Calculated properties

Crystal, Symmetry, Case, Functional, Remark, Result, lab value
BiSb₅Te₉, -, "nanosheet, +1% uniaxial strain along a shortest lattice vector", PBE, -, length of lattice vector a 4.372 Å; b 22.48 Å; mean distance to the closest neighbouring atom 3.052 Å; thickness excluding van der Waals radii 7.463 Å; shortest center-to-vertex distance in the Te coordination polyhedron 2.993 Å; longest Te–neighbour distance in the first coordination sphere 3.258 Å, -
indium aluminum gallium oxide (In₂AlGaO₆), No. 146, -, PBE, -, length of lattice vector a 5.290 Å; c lattice constant 13.94 Å; ρ 6.226 g/cm3; mean distance to the closest neighbouring atom 1.996 Å; shortest center-to-vertex distance in the In coordination polyhedron 2.103 Å; longest In–neighbour distance in the first coordination sphere 2.312 Å, -
NbTaCN, No. 186, +0.8% biaxial strain in the (0001) plane, PBEsol, -, length of lattice vector a 3.125 Å; c lattice constant 10.48 Å; ρ 11.23 g/cm3; mean distance to the closest neighbouring atom 2.188 Å; shortest center-to-vertex distance in the N coordination polyhedron 2.277 Å; longest N–neighbour distance in the first coordination sphere 2.333 Å, -
cadmium zinc telluride (CdZn₃Te₄), No. 8, -1.5% biaxial strain in the (001) plane, PBEsol, -, length of lattice vector a 14.26 Å; b 4.293 Å; c lattice constant 7.666 Å; ρ 5.867 g/cm3; mean distance to the closest neighbouring atom 2.631 Å; shortest center-to-vertex distance in the Cd coordination polyhedron 2.765 Å, -
barium manganese vanadium oxide (Ba₂MnVO₆), No. 25, -1.5% biaxial strain in the (001) plane, PBEsol, -, length of lattice vector a 3.856 Å; b 7.604 Å; c lattice constant 4.039 Å; ρ 6.681 g/cm3; mean distance to the closest neighbouring atom 2.038 Å; shortest center-to-vertex distance in the Mn coordination polyhedron 1.928 Å, -
Nb₆AsP₅, No. 44, -, PBEsol, -, length of lattice vector a 3.344 Å; b 9.999 Å; c lattice constant 11.34 Å; ρ 6.895 g/cm3; mean distance to the closest neighbouring atom 2.517 Å; shortest center-to-vertex distance in the Nb coordination polyhedron 2.482 Å, -
V₃Ti₃C₂N₄, No. 12, -, PBE, -, length of lattice vector a 9.904 Å; b 2.975 Å; c lattice constant 8.378 Å; ρ 5.580 g/cm3; mean distance to the closest neighbouring atom 2.041 Å; conventional unit cell angle β 114.8 deg, -
intermetallic GdPd, No. 63, -0.5% uniaxial strain along [010], PBEsol, -, length of lattice vector a 3.738 Å; b 10.46 Å; c lattice constant 4.509 Å; ρ 9.930 g/cm3; mean distance to the closest neighbouring atom 2.887 Å; shortest center-to-vertex distance in the Gd coordination polyhedron 2.898 Å, "GdPd (Cmcm): a = 3.736, b = 10.55, c = 4.548 Å (diffraction, on the paper's own axes)"
manganese nickel fluoride (MnNiF₄), No. 65, -, PBEsol, -, length of lattice vector a 6.673 Å; b 6.723 Å; c lattice constant 3.147 Å; ρ 4.461 g/cm3; mean distance to the closest neighbouring atom 2.017 Å; shortest center-to-vertex distance in the Ni coordination polyhedron 1.997 Å, -
ScSr2TaO6, Pmm2, +1.5% uniaxial strain along [100], PBE, -, length of lattice vector a 4.128 Å; b 8.204 Å; c lattice constant 4.060 Å; ρ 6.003 g/cm3; mean distance to the closest neighbouring atom 2.143 Å; shortest center-to-vertex distance in the Ta coordination polyhedron 1.954 Å, -
rutile NiF2, P42/mnm, +2% biaxial strain in the (001) plane, PBEsol, doubtful, length of lattice vector a 4.658 Å; c lattice constant 2.997 Å; ρ 4.939 g/cm3; mean distance to the closest neighbouring atom 1.987 Å; shortest center-to-vertex distance in the Ni coordination polyhedron 1.987 Å; longest Ni–neighbour distance in the first coordination sphere 1.988 Å, "unstrained NiF2 (P42/mnm): a = 4.651, c = 3.084 Å (diffraction); unstrained NiF2 (tetragonal, P42/mnm): density = 4.7 g/cm³"
yttrium nickel boride (Y₃NiB₇), No. 63, -, PBE, -, length of lattice vector a 3.426 Å; b 15.75 Å; c lattice constant 9.345 Å, -